r²SCAN predicts that LuBC<sub>2</sub> [Pbam, no. 55] has a total magnetic moment per atom of 0.00 Bohr magnetons per atom.
PBE gives CaNb<sub>2</sub>O<sub>4</sub> [Pnnm, no. 58] a volume of 12.8 Å^3/atom. In the lab, CaNb2O4 (Pbcm) shows a volume of 12.55 Å³/atom (diffraction).